Simulation summary

InGa6P7 in I-4m2 was studied in DFT-PBEsol, where its conduction-band effective mass equals 0.28 m0.
Within DFT-PBEsol, CdMgPd3Si in No. 160 (under uniaxial strain of +1.6% in the [1-100] direction) is found to have a mean atomic volume of 16.0 A^3/atom.
Within DFT-r2SCAN, AlBiInSb in No. 25 is found to have an ω_max(Γ) of the simulation cell of 296.0 cm⁻¹ and a mixing energy relative to In2SbBi and Al2SbBi in the P-4m2 structure of 10.46 meV per atom.
Cl2IRb in No. 194 was studied in optB88-vdW, where its hole conductivity effective mass (directional harmonic mean) equals 2.095 m0, its C11 equals 11.01 GPa, its C12 equals 8.77 GPa, its C13 equals 11.35 GPa and its C33 equals 21.05 GPa.
Within DFT-r2SCAN, La2VNiO6 in R-3 (remark: not the ground state; without LO-TO splitting) is found to have a highest phonon wavenumber at q = 0 (without LO–TO splitting) of 708 cm⁻¹.
Within PET-OMat-S (machine-learned potential), Cu2Ga2SeTe3 in No. 5 is found to have a ΔHf of -0.32 eV per atom.
Within DFT-PBEsol, LaO4V in No. 50 is found to have a Hill shear modulus of 53.57 GPa, a VRH Young's modulus of 141.6 GPa, a νH of 0.321, a vL (polycrystal) of 6.155 km s⁻¹ and a transverse wave speed cT in a polycrystalline solid of 3.157 km s⁻¹.
Cd5S2Se3 in No. 44 was studied in PET-MAD-S 1.6 (machine-learned potential) (remark: without LO-TO splitting), where its highest phonon wavenumber at q = 0 (without LO–TO splitting) equals 282 cm⁻¹.
Within DFT-HSE06, AuLuPtRh in No. 47 (in the ScRhPtAu lattice) (remark: without LO-TO splitting) is found to have a highest phonon wavenumber at q = 0 (without LO–TO splitting) of 197 cm⁻¹.
AlGaSrTe4 in No. 125 (in the BaGaAlTe4 lattice) was studied in DFT-PBEsol (remark: doubtful), where its ε∞ (isotropic average) equals 8.275 and its n_avg (long-wavelength limit, mean over directions) equals 2.877.
Within r2SCAN+SOC, Sc3Pt2Zn in P4/mmm is found to have a mean atomic volume of 17.8 A^3/atom.
Na4In2PSb in Amm2 (on the lattice of Na4Ag2PSb) was studied in DFT-r2SCAN, where its near-Fermi-level density of states (DOS, window half-width ≈ 0.2 eV) equals 0.482 states/eV per atom.
Within LAK, Ir4NiSi2 in No. 166 ((0001) in-plane biaxial strain of +3%) is found to have a near-Fermi-level density of states (DOS, window half-width ≈ 0.2 eV) of 0.590 states/eV per atom.
Y3Zr in No. 221 was studied in DFT-PBEsol, where its mean atomic volume equals 28.0 A^3/atom.
BrH2I3Tl2 in No. 42 was studied in DFT-HSE06, where its lowest zone-centre optic mode frequency (negative when imaginary) equals 11.97 cm⁻¹.
Within DFT-PBEsol, SSeZn2 in No. 115 (remark: doubtful: two programs disagree under PBEsol) is found to have a κl,avg (300 K) of 18.24 W/m·K, a 300 K lattice thermal conductivity (LTC) transverse to the c axis of 18.87 W/m·K, a lattice thermal conductivity in the c direction at room temperature of 16.97 W/m·K and a κl,avg (300 K, no isotope scattering) of 19.11 W/m·K.
CdMg5Sn2Zn4 in No. 139 ((001) in-plane biaxial strain of +0.8%) was studied in DFT-HSE06, where its near-Fermi-level density of states (DOS, window half-width ≈ 0.4 eV) equals 0.307 states/eV per atom.
InCrO2 in R-3m (+0.5% biaxial strain in the (11-20) plane) was studied in DFT-r2SCAN, where its lowest zone-centre optic mode frequency (negative when imaginary) equals 67.39 cm⁻¹.
AlGaN3Sc in No. 156 was studied in DFT (LDA) (remark: doubtful: it includes the strain energy of another functional's geometry), where its ΔHf equals -1.36 eV per atom.
Within DFT-HSE06, AsCdP3Sn2Zn in No. 1 (+2% equibiaxial strain in (001), other strain components zero) is found to have a theoretical electronic band gap of 0.91 eV.
Ge2Ta in No. 70 was studied in DFT-PBEsol, where its mean atomic volume equals 15.9 A^3/atom. Experimentally, Ge2Ta (P6222) has a volume of 15.79 Å³/atom (diffraction).
Within DFT-PBEsol, AuInPd4 in No. 156 (in the AuAg4In lattice) (remark: doubtful) is found to have a near-Fermi-level density of states (DOS, window half-width ≈ 0.2 eV) of 1.138 states/eV per atom.
Within DFT (LDA), Al2S2Se in No. 12 (remark: doubtful) is found to have a conduction-band effective mass of 0.51 m0.
CsIO6Pd in No. 149 was studied in DFT-PBEsol, where its ΔHf equals -0.78 eV per atom.